## AlCrSbO6 (space group P42nm), (100) surface, ending in 3 O over AlCrSb, from the bulk band edges
DFT-HSE06 results
ionization potential: 8.9 eV

## triclinic Li$_{8}$Nb$_{2}$O$_{9}$ (space group P$\bar{1}$, triclinic), interstitial oxygen (O$_\text{i}$), at the allowed chemical potentials that minimize its formation energy
r2SCAN with HSE06 band edges results
formation energy with Fermi level in mid gap: 1.34 eV

## Ca3Cu2Al7 (space group R-3m), (10-11) surface, ending in half a plane of Ca over Al, Ca and Cu
DFT-r2SCAN results
work function: 3.0 eV

## rhombohedral Ga$_{2}$MgMnO$_{6}$(10$\bar{1}$7) (space group R3, rhombohedral), outermost layer O, subsurface Mg (out of MgGa), O and Mn, from the bulk band edges
DFT-HSE06 results
ionization potential: 8.1 eV

## trigonal CaO$_{6}$PdTe(10$\bar{1}$0) (space group P$\bar{3}$1c, trigonal), outermost layer Pd (out of PdTe), subsurface half a plane of O, half a plane of O, Te (out of PdTe) and Ca$_{2}$O$_{4}$, from the bulk band edges
DFT-HSE06 results
electron affinity: 3.4 eV

## La3TiSb5 (space group P63/mcm), (10-11) surface, ending in half a plane of TiSb2 over La
r2SCAN+rVV10 results
surface energy: 1.0 J/m2

## MnFeF5 (space group C2/c), (10-2) surface, ending in F over MnFeF3
r2SCAN+U results
filled surface states above valence top: 0.11 eV
tensile surface stress averaged over directions: 0.7 N/m

## Li2PdO2 (space group Immm), C on O's site, in the growth that favours it most
r2SCAN with HSE06 band edges results
remark: further charges may be stable
formation energy with Fermi level in mid gap: 5.67 eV

## EuCuIn4 (space group Cmcm), (010) surface, ending in half a plane of In over In
DFT-r2SCAN results
mean surface energy: 0.71 J/m²
mean tensile surface stress averaged over directions: 0.9 N/m

## monoclinic Ga$_{4}$MgO$_{7}$ (space group C2/c, monoclinic), oxygen vacancy (V$_\text{O}$), site multiplicity 4, Wyckoff letter e, coordinates 0 0.45 0.25
r2SCAN with HSE06 band edges results
remark: further charges may be stable
transition level above valence band (+2/0): 2.85 eV
transition level below conduction band (+2/0): 1.66 eV

## orthorhombic disilver sulfate
DFT-r2SCAN results
formation energy: -1.0 eV/atom
experimental value: formation enthalpy = -716 kJ/mol (298.15 K, evaluated thermochemical table)

## monoclinic K$_{6}$O$_{7}$Si$_{2}$ (space group P2$_{1}$/c, monoclinic), arsenic dopant on a silicon site (As$_\text{Si}$)
r2SCAN with HSE06 band edges results
emission width at 300 K (hole capture at charge -1): 0.72 eV